First-principles data

* Pd2TeSeS2, sheet, strained -1% along both in-plane axes: PBE0@PBE theoretical band gap 2.75 eV
* BiNaF2Br2 [P4mm], ε_biax = +2% in the (001) plane: PBE+D4 theoretical band gap 1.73 eV
* hexagonal TiBaO3 [P6_3/mmc], +2% uniaxial deformation along [1-100], cell otherwise fixed: DFT-PBE theoretical band gap 1.78 eV; vs experiment: unstrained TiBaO3 (phase not stated): band gap 3.41 eV (polycrystal, thermal gap extrapolated to 0 K from high-temperature redox enthalpies, high-temperature equilibrium conductivity)
* ZrHfO4 [P-4m2], ε_biax = +2% in the (001) plane: GW (G0W0@PBE) theoretical band gap 5.46 eV
* ilmenite-type TaLiO3, sheared by +3.6% between the [11-20] and [0001] axes: r2SCAN+rVV10 theoretical band gap 4.90 eV; vs experiment: unstrained TaLiO3 (R3c): band gap 4.8 eV
* TiSSe [P-3m1]: DFT-PBE theoretical band gap 0.00 eV
* CdMgTe2 [P-4m2], ε_[001] = -1.6%, uniaxial: DFT-PBEsol theoretical band gap 1.49 eV
* GaP: PBE0 theoretical band gap 2.98 eV; vs experiment: band gap 2.26 eV (300 K)
* AlGaN2 [Pmc2_1]: DFT-PBE theoretical band gap 2.85 eV
* umangite (Cu3Se2), ε_biax = +1% in the (001) plane: DFT (LDA) theoretical band gap 0.00 eV
* GeSc2Se4 [I-4m2]: DFT-PBE theoretical band gap 0.53 eV
* AlFeCo2 [Fm-3m], ε_[001] = +1.5%, uniaxial: WC theoretical band gap 0.00 eV
* orthorhombic tridymite (SiO2) [C222_1]: HSEsol theoretical band gap 7.39 eV; vs experiment: SiO2 (quartz, P3121): band gap 9.0 eV (approximate)
* ZnCdS2 [Pmc2_1]: PBE+D3(BJ) theoretical band gap 1.41 eV
* rock-salt CrN [Fm-3m]: BLYP (remark: not the ground state) theoretical band gap 0.00 eV
* RbBiO2 [R-3m]: PBE0@PBE theoretical band gap 2.45 eV